Computed values

Formula  Symmetry  Case  Theory  Result  observed
C32H16O6  P21/c  -  DFT-LDA  calculated direct gap E_g,dir 0.735 eV  -
Mn2HfTeO8  Cmmm  alternating spin-up and spin-down (001) planes  ωB97X  calculated direct gap E_g,dir 8.134 eV; maximum local spin moment 3.734 μ_B  -
tetragonal YOF  P4/nmm  -  PBEsol+SOC  calculated direct gap E_g,dir 5.248 eV  YOF (R-3m): band gap 7.2 eV (powder)
Sr2NCl  R-3m  in the unit cell of Ca2NCl  HSE06@PBE  calculated direct gap E_g,dir 2.578 eV  -
Ruddlesden-Popper Ba4Zr3S10  I4/mmm  [110] axis strained uniaxially by +3%  r2SCAN meta-GGA  calculated direct gap E_g,dir 1.053 eV  -
tetragonal YNbO4  I41/a  at 8 GPa  mTASK  calculated direct gap E_g,dir 5.288 eV  YNbO4 (monoclinic fergusonite, C2/c) at ambient pressure: band gap 4.56 eV (powder, 300 K, diffuse reflectance)
In4PAs2Sb  P-4m2  -  r2SCAN0  calculated direct gap E_g,dir 1.119 eV  -
SrO2  C2/c  +1.5% shear, axes [010] and [001]  DFT (PBEsol)  calculated direct gap E_g,dir 3.229 eV  -
LaBiAl2O6  P4/mmm  in the unit cell of LaLuAl2O6  HSE06 hybrid DFT  calculated direct gap E_g,dir 4.680 eV  -
AgNaIn2Se4  I-42m  -  DFT (PBEsol)  calculated direct gap E_g,dir 0.356 eV  -
BaSr3SeTe3  Amm2  +1% biaxial strain in the (010) plane  HSE06 hybrid DFT  calculated direct gap E_g,dir 2.504 eV; reciprocal of the direction-averaged inverse hole effective mass 0.421 mₑ; strain energy per atom 1.947 meV/atom; average in-plane stress (σ_xx + σ_yy)/2 (tensile > 0) 0.840 GPa  -
C7H8N2O2  P-1  -  HSE06+D3(BJ)  calculated direct gap E_g,dir 3.808 eV  -